compound & symmetry & system & expt. & theory & remark & calculated band gap [eV] \\
\hline
BaCaAsH & P63mc & on the lattice of BaCaPH & - & GW (G0W0@HSE06) & - & 2.9 \\
Ag1 As1 I6 Li2 & R-3 & at p = 2 GPa & - & DFT-HSE06 & - & 2.5 \\
C11H6ClO3P & P-1 & at 3 GPa & - & PBE0 & - & 3.8 \\
Pb6 S2 Se1 Te3 & C2/m & ε$_{biax}$ = +1.5% in the (001) plane, all other strains zero & - & DFT-HSE06 & - & 1.1 \\
Ga1 O3 Sb1 & P4mm & - & - & r²SCAN+D3(BJ) & - & 1.4 \\
Cd1 Co1 Mn2 & F-43m & - & - & DFT-r2SCAN & not the ground state & 0.0 \\
Bi5 O12 V2 & C2/m & antiferromagnetic order between adjacent (110) planes & - & DFT-HSE06 & - & 2.2 \\
sodium titanium disulfide & P-3m1 & at p = 5 GPa & - & DFT-r2SCAN & - & 0.0 \\
SrCaCuN & Cmcm & - & - & HISS+SOC & - & 0.0 \\
gamma-germanium nitride & - & under biaxial strain of -2.4% in the (110) plane & - & r²SCAN50 & - & 6.1 \\
antifluorite magnesium germanide & - & - & band gap = 0.54 eV (antifluorite, 298 K, indirect) & MN12-SX & - & 0.7 \\
Cd4 Mg1 Te8 Zn3 & P3m1 & - & - & DFT-HSE06 & - & 1.6 \\
PbZn3Se2Te2 & Pmm2 & on the lattice of CdZn3Se2Te2 & - & r²SCANh & - & 1.5 \\
Mo2 S8 Ti1 & P-3m1 & at p = 1 GPa & - & B1WC & - & 0.8 \\
Pb2TaNbO7 & Amm2 & - & - & DFT-HSE06 & - & 3.3 \\
Cr1 Ir4 Ta8 V3 & Pm-3m & - & - & DFT-r2SCAN & - & 0.0 \\
Ba3 Se1 Si1 & Imma & - & - & DFT-HSE06 & - & 0.6 \\
Na1 Rh1 S2 & P-3m1 & - & - & r²SCAN-L & - & 1.1 \\
Cd1 Se1 Te2 Zn2 & P3m1 & -0.75% [11-20] uniaxial strain & - & WC & - & 0.2 \\
C6H18Cl4P2Si & P21/c & - & - & r²SCAN+rVV10 & - & 4.8 \\
perovskite potassium tantalate & - & under biaxial strain of -1% in the (110) plane & unstrained KTaO3 (Pm-3m): band gap = 3.6 eV (powder, diffuse reflectance absorption spectroscopy) & LMBJ & - & 3.7 \\
Ag1 Bi1 Cu1 F8 & Cm & -1.5% [100] uniaxial strain & - & DFT-HSE06 & - & 1.5 \\
tetragonal barium molybdate & - & uniaxial ε_[100] = +3%, ε$_{⊥}$ = 0 & unstrained BaMoO4 (I41/a): band gap = 4.43 eV (Urbach fit of absorption edge) & EV93 & - & 4.3 \\
In5 Rh1 Sc1 & P4/mmm & - & - & HSEsol & - & 0.0 \\
As1 Cd1 P1 & C2 & at p = 0.5 GPa & - & DFT (LDA) & - & 0.0 \\
Cr1 O6 Sr2 Ta1 & Fm-3m & ferromagnetic & - & r²SCAN0 & - & 5.2 \\
lead metastannate & R-3 & +1.5% [1-100] uniaxial strain & unstrained PbSnO3 (Fd-3m): band gap = 2.8 eV (powder, UV-vis diffuse reflectance) & DFT-r2SCAN & - & 3.5 \\
Cu2CdSnTe4 & I-42m & +3% uniaxial strain along [110] & - & DFT-HSE06 & - & 0.6 \\
C22H17N & C2 & at 1 GPa & - & HSE06+D3 & - & 3.7 \\
Zr6Zn7 & R-3m & - & - & DFT-HSE06 & - & 0.0 \\
Al2 Ga1 In1 N4 & P3m1 & - & - & HSE03 & - & 2.1 \\
P4 Sn3 & P-43m & - & - & DFT-HSE06 & - & 1.5 \\